First-principles data

Formula  Space group  Case  lab value  Functional  Result
Au2Cs3Cl3IBr  #119  -  -  DFT (PBEsol)  hole effective mass mh* harmonically averaged over directions 0.724 m_e
C7H6N2S8  #5  -  -  rVV10  lowest Γ-point phonon frequency excluding acoustic modes (imaginary reported as negative) 34.18 cm-1
H4CrO2I2  Pmna  at 2.5 GPa  -  rev-vdW-DF2  maximum spin magnetic moment on a single atom 3.593 μB; median optical transition energy 4.547 eV
Mo6Al7  R-3m  +2% uniaxial strain along [0001], other dimensions held  -  r2SCAN meta-GGA  average nearest-neighbor distance ⟨dNN⟩ 2.570 angstrom; shortest Mo–X distance (X in the first shell) 2.535 angstrom; maximum first-shell Mo–neighbour separation r_max 3.167 angstrom
B4P3As  #38  -  -  GFN1-xTB (tight binding)  cell volume per atom 12 Å³/atom
eta-Sn4Au  #68  orthorhombic Aea2 starting geometry  Sn4Au (Aea2): volume 24.84 Å³/atom (diffraction)  DFT (PBEsol)  cell volume per atom 25 Å³/atom
CuRuTi2  P4/mmm  -  -  DFT (PBEsol)  E_f -0.4 eV atom⁻¹
V3TaHf2C4  #164  using the Ti2TaV3C4 cell parameters  -  optB88-vdW+SOC  DOS near EF (about ±0.2 eV) 0.485 states/eV per atom; maximum spin magnetic moment on a single atom 0.690 μB; maximum absolute local orbital moment 0.002 μB
BaAg2GeS3Se  P21  -3% biaxial strain in the (100) plane  -  PET-OMat-S (machine-learned potential)  E(ε) − E(0) 7.896 meV atom⁻¹; mean biaxial stress (tension positive) -1.663 GPa
SnSiSe  #129  -  -  DFT-LDA  DOS near EF (about ±0.2 eV) 0.288 states/eV per atom
Al3Ni4Ta  #123  -  -  DFT (PBEsol)  DOS near EF (about ±0.2 eV) 0.641 states/eV per atom; Hill shear modulus 71.49 GPa; Hill-averaged Young's modulus 190.3 GPa; elastic stiffness constant C11 228.9 GPa; elastic stiffness constant C12 168.1 GPa; elastic stiffness constant C13 165.2 GPa
C6H14Fe2N4O4Te2  #2  -  -  r2SCAN+rVV10  E_f -0.2 eV atom⁻¹